formula & space group & case & theory & remark & cell volume per atom [Å³ per atom] & measured \\
\hline
SnCuNiPd & Pmmm & - & optB86b-vdW & - & 14.3 & - \\
Zn10PtNi & Imm2 & - & DFT-r2SCAN & - & 13.5 & - \\
rock-salt gallium nitride & - & (110)-plane biaxial strain: -1.5% & DFT (LDA) & - & 9.0 & unstrained GaN (P63mc): volume 11.52 Å³/atom (diffraction) \\
Cd3MgTe4 & I-42m & (110)-plane biaxial strain: -1.5% & DFT-r2SCAN & - & 34.3 & - \\
YbCsS2 & P63/mmc & - & MACE-MPA-0 (machine-learned potential) & - & 30.9 & - \\
Ga2Cd2O5 & R3m & - & DFT-r2SCAN & - & 12.7 & - \\
IrMnZrGe & F-43m & - & DFT-r2SCAN & - & 14.9 & - \\
AlCo3MoTa3 & P-6m2 & - & PET-OMat-S (machine-learned potential) & - & 14.9 & - \\
GaAl3P2Sb2 & Amm2 & -1% uniaxial strain along [001] & PET-MAD-S 1.6 (machine-learned potential) & - & 24.5 & - \\
CoLaBa2O6 & Fm-3m & (001)-plane biaxial strain: -1% & DFT-r2SCAN & - & 14.4 & - \\
VSiC2 & P3m1 & +1% [11-20] uniaxial strain & DFT-PBEsol & - & 10.8 & - \\
PtAgF6 & P-31c & - & DFT-PBEsol & - & 13.6 & - \\
BaLaNiSbO6 & Cm & at 2 GPa & DFT-HSE06 & - & 12.8 & - \\
Ni3LiC & Pm-3m & - & MS-PBEl & - & 10.4 & - \\
HfSiTe (hafnium silicon telluride) & P4/nmm & - & PET-MAD-S 1.6 (machine-learned potential) & - & 22.6 & volume 21.84 Å³/atom (diffraction) \\
C17H15NO4 & P1 & at 3 GPa & BEEF-vdW & doubtful: the cell isn't fully relaxed & 8.8 & C17H15NO4 (P1) at ambient pressure: volume 10.02 Å³/atom (293 K, diffraction) \\